Calculated properties

β1-Cu3Al (space group Fm-3m)
functional: EAM (force field)
volume per atom: 11 A^3/atom

cubic calcium fluoride, (110) plane strained biaxially by +1%
functional: N12
volume per atom: 13 A^3/atom
expt.: unstrained CaF2 (Fm-3m): volume = 13.50 Å³/atom (100 K, diffraction)

Hf₃Zr₂TiAu₃Cu₃ (space group Cmm2, No. 35)
functional: SevenNet-0 (machine-learned potential)
volume per atom: 18 A^3/atom

Zr₂GaC (space group P6₃/mmc, No. 194)
functional: MS0
volume per atom: 17 A^3/atom

MgNi₂Ga (space group P4/mmm, No. 123)
functional: DFT-PBEsol
volume per atom: 13 A^3/atom

Ta₂Pd (space group I4/mcm, No. 140)
functional: optB88-vdW
volume per atom: 18 A^3/atom

BaSrZnGe (space group Amm2, No. 38)
functional: DFT (LDA)
volume per atom: 30 A^3/atom

SnVS₄ (space group R3m, No. 160)
functional: DFT (LDA)
remark: doubtful: it relaxed to a cell whose proportions differ from the given one's by over 8%
volume per atom: 18 A^3/atom

HfZr₂TiO₈ (space group P4̄2m, No. 111), (100) plane strained biaxially by -0.5%
functional: DFT (r2SCAN)
volume per atom: 11 A^3/atom

Cs2Al2As2S (space group C2/m)
functional: DFT-PBEsol
volume per atom: 29 A^3/atom

Mg₂CdZnTe₄ (space group Cm, No. 8), uniaxial [010] strain of +0.75%
functional: PET-OMat-S (machine-learned potential)
volume per atom: 34 A^3/atom

Sr₂PtH₄ (space group I4/mmm, No. 139), (001) plane strained biaxially by -2%
functional: hybrid DFT (HSE06)
volume per atom: 14 A^3/atom